tetragonal HfO2, -3% biaxial strain in (001), no Poisson relaxation | HSE06@PBE | calculated direct band gap 6.584 eV [expt.: unstrained HfO2 (monoclinic, P21/c): smallest direct gap 5.61 eV (powder, 300 K, diffuse reflectance)]
monoclinic Co3Pd2Ni3 in #6, under biaxial strain of -2% in the (001) plane | MACE-MPA-0 (machine-learned potential) | volume 11.9 Å³ per atom
orthorhombic HfZrN2 in #51 | DFT (r2SCAN) | a-axis length 5.452 Å | lattice constant b 3.160 Å | c 5.474 Å | crystal density 10.49 g/cc | mean nearest-neighbour (NN) spacing 2.276 Å | shortest bond length from Zr to its first coordination sphere 2.276 Å
tetragonal Mn3NiN in #115, under biaxial strain of -1.2% in the (001) plane | SevenNet-l3i5 (machine-learned potential) (remark: doubtful) | strain-induced change in total energy 1.521 meV per atom | avg. in-plane stress (+ = tension) -1.547 GPa